DFT results

| compound | symmetry | case | functional | remark | result | measured |
|---|---|---|---|---|---|---|
| brannerite-type V2MgO6 | - | (111) facet | DFT-r2SCAN | - | surface energy 0.74 J m⁻² | - |
| Rh7Nb3 | C2/m, monoclinic | - | DFT-r2SCAN | - | magnetic moment per atom 0.00 μB/atom | - |
| SnSmLi | P63mc, hexagonal | - | DFT-r2SCAN | - | volume 24.4 Å³ per atom | - |
| MgNd2Ge2 | P4/mbm, tetragonal | - | DFT-r2SCAN | - | λ⟨ω²⟩ (r2SCAN) 78 meV²; α²F-weighted log-average phonon energy from r2SCAN 15.5 meV | - |
| α-As | - | gap: HSE06 | r2SCAN+D4, with independent particles | - | thickness needed to block 193 nm light to OD 3 42 nm; index of refraction of the film at 193 nm 0.91; extinction coefficient k of the film at 193 nm 2.68 | - |
| Sc2Ge2O7 | Fd-3m, cubic | - | G0W0 with spin-orbit coupling | - | calculated bandgap 6.44 eV | - |
| Y3InO6 | R-3 | - | r2SCAN, of the electrons alone, at long wavelengths | - | optical birefringence 0.020; refractive index 1.949 | - |
| TlICl4 | I4/mcm | - | DFT-HSE06 | - | calculated bandgap 2.57 eV | - |
| La3IrSn | Pnma | - | DFT-r2SCAN | - | magnetic moment per atom 0.00 μB/atom | - |
| InMg2AgSe4 | I-42m, tetragonal | - | DFT-HSE06 | - | calculated minimum direct energy gap 2.21 eV | - |
| La2O | P4/mmm | - | r2SCAN, for the best-conducting or the mean polarisation | above a zero of ε1 at 5.51 eV that is too damped to count | first plasmon energy Ep (best-conducting or mean polarisation) 12.32 eV | - |
| wurtzite ZnTe | - | temperature: 300 | r2SCAN+rVV10 | - | c-axis lattice thermal conductivity at 300 K from the Boltzmann transport equation with r2SCAN 17.34 W m-1 K-1 | ZnTe (F-43m): thermal conductivity 18 W/(m K) (300 K) |
| AlCd2AgS4 | I-42m, tetragonal | - | DFT-r2SCAN | - | magnetic moment per atom 0.00 μB/atom | - |
| SnPtSr | Pnma, orthorhombic | (201) facet | r2SCAN+rVV10 | - | work function Φ 3.32 eV | - |
| GeH3Cl | Cmc21, orthorhombic | (112) facet | r2SCAN+rVV10 | - | surface energy 0.20 J m⁻² | - |
| CdHfO3 | R-3 | - | DFT-r2SCAN | - | magnetic moment per atom 0.00 μB/atom | - |